First-principles data

beta-strontium carbodiimide, 2 GPa; DFT-HSE06; computed band gap 4.45 eV
CdHgTe2 (Pmn21); r2SCAN+D3(BJ); computed band gap 0.31 eV
rhombohedral Ge₂Bi₂S₅ (R3m); DFT-HSE06; computed band gap 0.16 eV
CeCuAl3 (Fmm2); HISS; computed band gap 0.00 eV [measured: CeCuAl3 (tetragonal BaNiSn3 type, I4mm): band gap 0 eV (metallic, no gap)]